Y4PtGa12 (Im-3m): calculated and measured properties

### Lattice constant a
| source | value | notes |
|---|---|---|
| r2SCAN | 8.572 Å | calculated |
| measured | 8.53 Å | X-ray diffraction |